| crystal | functional | computed minimum vertical gap between the valence and conduction bands [eV] | computed SOC-corrected band gap [eV] | density [g/cm^3] | E$_{hull}$ (compound itself excluded from the hull) [meV atom⁻¹] | lab value |
|---|---|---|---|---|---|---|
| tetragonal Ba$_2$YTaO$_6$ | HSE06 hybrid DFT | 5.11 | 5.05 | 7.09 | -64 | Ba2YTaO6 (Fm-3m): band gap 4.6 eV (powder, diffuse reflectance) |